First-principles data

We ran r²SCAN on Sr6CuN (C2/m) and found that its D(E) averaged from about 0.2 eV below to about 0.2 eV above EF is 0.712 states/eV per atom.

We ran r²SCAN on ordered CdS0.5Te0.5 (Pmn21, orthorhombic) (at 1 GPa) and found that its computed lowest direct band-gap energy E_dir is 0.881 eV.

We ran GGA-PBEsol on RbLiSe (P-6m2) and found that its n_avg (long-wavelength limit, mean over directions) is 2.003 and its optical anisotropy Δn (ne − no) is 0.030.

When LaAl (P21/m, monoclinic) is calculated with LDA, the D(E) averaged from about 0.4 eV below to about 0.4 eV above EF is 1.176 states/eV per atom.

When cubic perovskite SnHfO3 is calculated with GGA-PBEsol, the atomic volume is 13.8 Å³/atom.

We ran GGA-PBEsol on CaAg2Sn2 (Fmmm, orthorhombic) and found that its computed band gap Eg is 0.00 eV.

We ran GGA-PBEsol on BaBi (C2/m, monoclinic) and found that its isotropic aggregate VS is 1.340 km s⁻¹ and its elastic Debye temperature θD is 130.0 K.

When VPt (P4/mmm) is calculated with HSE, the lowest optical phonon frequency at Γ (imaginary shown as negative) is 175.5 1/cm.

When SrFeGe (P4/nmm) is calculated with AM05 (remark: not the ground state; doubtful: it includes the strain energy of another functional's geometry), the ΔEf is -0.28 eV per atom.

We ran SCAN on CaIn2Ge2 (P-3m1, trigonal) and found that its D(E) averaged from about 0.2 eV below to about 0.2 eV above EF is 0.125 states/eV per atom.

When BaPt2Cu3 (P6/mmm, hexagonal) is calculated with GGA-PBEsol, the ΔEf is -0.25 eV per atom.

We ran HSE on Ti2CSb (P63/mmc) and found that its ΔEf is -0.80 eV per atom.

We ran vdW-DF on Pt4Zn6LiAu (I4/mmm, tetragonal) (remark: doubtful: it includes the strain energy of another functional's geometry) and found that its ΔEf is -0.47 eV per atom.

When BaSrZn2SiGe (P3m1, trigonal) is calculated with r²SCAN (remark: doubtful), the directionally averaged bare plasma frequency is 1.894 eV and the out-of-plane (c-axis) ρλ product is 171.6 10⁻¹⁶ Ω m².

When MgZn2S2Se (P3m1, trigonal) is calculated with M11-L, the directional harmonic mean hole mass ⟨1/mh*⟩⁻¹ is 0.469 m0.

We ran AM05 on CoNiCuGa2 (P3m1) and found that its D(E) averaged from about 0.2 eV below to about 0.2 eV above EF is 0.613 states/eV per atom.

When LuInB2O6 (R-3, rhombohedral) is calculated with r²SCAN+D3(BJ)-ATM, the electron band mass is 0.55 m0.

When hexagonal Pd2Ge (P-62m, hexagonal) (-1% biaxial strain in the (0001) plane) is calculated with GGA-PBEsol, the atomic volume is 14.7 Å³/atom.

We ran SCAN on CaPdAg4 (F-43m, cubic) and found that its D(E) averaged from about 0.2 eV below to about 0.2 eV above EF is 0.258 states/eV per atom.

When PtNiSi (P42/mmc, tetragonal) is calculated with r²SCAN+rVV10, the computed band gap Eg is 0.00 eV. Experimentally, PtNiSi (P-62m) has a band gap of 0 eV (metallic, no gap).

We ran GGA-PBEsol on NdCoSi3 (I4mm, tetragonal) and found that its lowest optical phonon frequency at Γ (imaginary shown as negative) is 142.8 1/cm.

When Ca2Pd3Si (R-3m, rhombohedral) (+1% biaxial strain in the (11-20) plane) is calculated with GGA-PBEsol, the atomic volume is 18.0 Å³/atom.

We ran LDA on BiGaO3 (Cm, monoclinic) and found that its directional harmonic mean hole mass ⟨1/mh*⟩⁻¹ is 1.095 m0.

We ran AM05 on ScC2 (P6/mmm) and found that its D(E) averaged from about 0.2 eV below to about 0.2 eV above EF is 0.338 states/eV per atom and its average Fermi velocity is 6.504 10⁵ m/s.

When WVS3Se (P3m1, trigonal) is calculated with r²SCAN+D3(BJ), the ΔEf is -0.96 eV per atom.

We ran PET-OMat-S+D3(BJ) (machine-learned potential) on Hg3Zn3Se4Te2 (Cm, monoclinic) (at 1.5 GPa) and found that its lowest optical phonon frequency at Γ (imaginary shown as negative) is 11.09 1/cm.

When RhPSe (P213) is calculated with LAK (remark: doubtful: it includes the strain energy of another functional's geometry), the ΔEf is -0.62 eV per atom.

When Ba4P2ClBr (P2/m, monoclinic) is calculated with PET-OMat-S (machine-learned potential), the atomic volume is 37.5 Å³/atom.

We ran MACE-MPA-0 (machine-learned potential) on YTiAu2Ge2 (P3m1, trigonal) and found that its atomic volume is 19.4 Å³/atom.

When LaIr (C2/m, monoclinic) is calculated with r²SCAN, the D(E) averaged from about 0.4 eV below to about 0.4 eV above EF is 0.867 states/eV per atom.

When PdPbBr6 (R-3m, rhombohedral) is calculated with r²SCAN, the ΔEf is -0.69 eV per atom.

When CsKBrI (R3m, rhombohedral) is calculated with GGA-PBEsol, the static dielectric constant is 5.7.